Task: estimate the PET-OMat-S+D3(BJ) (machine-learned potential) result for S₂Se₄Sn₂Zr (P3m1) (remark: without LO-TO splitting).
Answer: highest-frequency Γ mode without LO–TO splitting 315 cm-1

Q: What does DFT-PBEsol give for CNNb₂Ta₂ (Imm2) (remark: without LO-TO splitting)?
A: The highest-frequency Γ mode without LO–TO splitting is 681 cm-1.

Task: estimate the DFT (r2SCAN) result for HgMgS₂ (R-3m) (-0.5% isotropic strain within the (0001) plane) (remark: without LO-TO splitting).
Answer: highest-frequency Γ mode without LO–TO splitting 390 cm-1

Task: estimate the PET-OMat-S (machine-learned potential) result for BeHg₂S₃ (Imm2) (remark: without LO-TO splitting).
Answer: highest-frequency Γ mode without LO–TO splitting 521 cm-1

Q: What does DFT (r2SCAN) give for AlCu₂Ni₂ (I4/mmm) (-2% isotropic strain within the (001) plane) (remark: without LO-TO splitting)?
A: The highest-frequency Γ mode without LO–TO splitting is 348 cm-1.

Q: What does SevenNet-0 (machine-learned potential) give for Mg3HgO4 (Pmmm) (remark: without LO-TO splitting)?
A: The highest-frequency Γ mode without LO–TO splitting is 548 cm-1.

Task: estimate the DFT-PBEsol result for TiCoNiAl (Pmmm) (remark: without LO-TO splitting).
Answer: highest-frequency Γ mode without LO–TO splitting 357 cm-1

Q: What does DFT (r2SCAN) give for δ-AuSn (P6₃/mmc) (-1% strain applied along the [0001] axis) (remark: without LO-TO splitting)?
A: The highest-frequency Γ mode without LO–TO splitting is 167 cm-1.

Task: estimate the rVV10 result for CdI2-type vanadium diiodide (-3% strain applied along the [1-100] axis) (remark: without LO-TO splitting).
Answer: highest-frequency Γ mode without LO–TO splitting 195 cm-1

Task: estimate the PET-OMAD-S (machine-learned potential) result for CdHg₃S₂Se₂ (Cmm2) (in the unit cell of Hg₃ZnS₂Se₂) (remark: without LO-TO splitting).
Answer: highest-frequency Γ mode without LO–TO splitting 288 cm-1

Q: What does hybrid DFT (HSE06) give for Ta2Al3Pb (Fmmm) (remark: without LO-TO splitting)?
A: The highest-frequency Γ mode without LO–TO splitting is 364 cm-1.

Task: estimate the rVV10 result for Sb₂Se₅Sn (P1) (-2.4% isotropic strain within the (001) plane) (remark: without LO-TO splitting).
Answer: highest-frequency Γ mode without LO–TO splitting 227 cm-1

Q: What does DFT (r2SCAN) give for CuSSe₂SnY (Cc) (+2.4% biaxial strain in (100), no Poisson relaxation) (remark: without LO-TO splitting)?
A: The highest-frequency Γ mode without LO–TO splitting is 267 cm-1.

Q: What does PET-OMAD-S (machine-learned potential) give for Zr4CN (Cmmm) (+2% biaxial strain in the (010) plane, other dimensions held) (remark: without LO-TO splitting)?
A: The highest-frequency Γ mode without LO–TO splitting is 597 cm-1.

Q: What does DFT (r2SCAN) give for Au3Cu (Pm-3m) (-3% uniaxial strain along [111]) (remark: without LO-TO splitting)?
A: The highest-frequency Γ mode without LO–TO splitting is 165 cm-1.

Q: What does hybrid DFT (HSE06) give for Mg3ZnS3Te (R3m) (on the lattice of Cd3ZnS3Te) (remark: without LO-TO splitting)?
A: The highest-frequency Γ mode without LO–TO splitting is 310 cm-1.

Q: What does DFT (r2SCAN) give for HgMg₂Te₄Zn (Pmm2) (-0.8% isotropic strain within the (100) plane) (remark: without LO-TO splitting)?
A: The highest-frequency Γ mode without LO–TO splitting is 264 cm-1.

Q: What does DFT-PBEsol give for BiF₆Tl (R-3) (+2.4% isotropic strain within the (10-10) plane) (remark: without LO-TO splitting)?
A: The highest-frequency Γ mode without LO–TO splitting is 500 cm-1.

Q: What does hybrid DFT (HSE06) give for lutetium niobate (F-43m) (remark: without LO-TO splitting)?
A: The highest-frequency Γ mode without LO–TO splitting is 984 cm-1.

Q: What does MACE-MPA-0 (machine-learned potential) give for MgLu3O (Pm-3m) (remark: without LO-TO splitting)?
A: The highest-frequency Γ mode without LO–TO splitting is 280 cm-1.

Q: What does DFT (r2SCAN) give for CdO₂Zn (P6₃/mmc) (remark: without LO-TO splitting)?
A: The highest-frequency Γ mode without LO–TO splitting is 853 cm-1.

Q: What does HISS give for As₄Be₂SiSn (I-4) (remark: without LO-TO splitting)?
A: The highest-frequency Γ mode without LO–TO splitting is 567 cm-1.

Task: estimate the DFT-PBEsol result for HfNbO₆Sc (P-31c) (remark: without LO-TO splitting).
Answer: highest-frequency Γ mode without LO–TO splitting 720 cm-1

Q: What does PET-OMAD-S+D3(BJ) (machine-learned potential) give for TiAs2S6 (R3) (remark: without LO-TO splitting)?
A: The highest-frequency Γ mode without LO–TO splitting is 410 cm-1.

Q: What does PET-MAD-S 1.6 (machine-learned potential) give for Ge₅PbSn₂ (R3m) (remark: without LO-TO splitting)?
A: The highest-frequency Γ mode without LO–TO splitting is 263 cm-1.

Q: What does DFT-PBEsol give for CsLuCdBr6 (P312) (remark: without LO-TO splitting)?
A: The highest-frequency Γ mode without LO–TO splitting is 174 cm-1.

Q: What does DFT (r2SCAN) give for As₅Ga₆InSb₂ (Imm2) (+1% isotropic strain within the (001) plane) (remark: without LO-TO splitting)?
A: The highest-frequency Γ mode without LO–TO splitting is 261 cm-1.

Task: estimate the PET-MAD-S 1.6 (machine-learned potential) result for lithium thioindate (P3m1) (remark: without LO-TO splitting).
Answer: highest-frequency Γ mode without LO–TO splitting 399 cm-1
Measurements on LiInS2 (Pna21) find a highest zone-centre phonon of 400 cm⁻¹ (at room temperature, by infrared reflectivity, on a single crystal).

Q: What does DFT (LDA) give for Cd2OS (P3m1) (remark: without LO-TO splitting)?
A: The highest-frequency Γ mode without LO–TO splitting is 424 cm-1.

Q: What does hybrid DFT (HSE06) give for Cd₂PbS₂Te (I-4m2) (in the unit cell of Cd₂HgS₂Te) (remark: without LO-TO splitting)?
A: The highest-frequency Γ mode without LO–TO splitting is 278 cm-1.

Task: estimate the hybrid DFT (HSE06) result for quaternary Heusler CoMnNiSn (remark: without LO-TO splitting).
Answer: highest-frequency Γ mode without LO–TO splitting 231 cm-1

Q: What does hybrid DFT (HSE06) give for GeLi₂Se₃ (Imm2) (remark: without LO-TO splitting)?
A: The highest-frequency Γ mode without LO–TO splitting is 360 cm-1.